BEEF-vdW gives a 2D sheet of triclinic ordered ReSe0.5Te1.5 in P-1 (2 layers thick) a calculated bandgap energy of 0.8 eV.
HISS predicts that the (11-20) surface of trigonal CsSrBiBr6 in P312 (15.3-Å-thick slab) has a calculated bandgap energy of 4.2 eV.
In the lab, bulk Sr2TiO4 (I4/mmm) shows a band gap of 3.5 eV (powder, UV-Vis against BaSO4). HSEsol predicts that the (001) surface of K2NiF4-type strontium orthotitanate (12.5-Å-thick slab) has a calculated bandgap energy of 3.5 eV.
rev-vdW-DF2 predicts that orthorhombic GaBN2 in Amm2 has a calculated bandgap energy of 2.7 eV.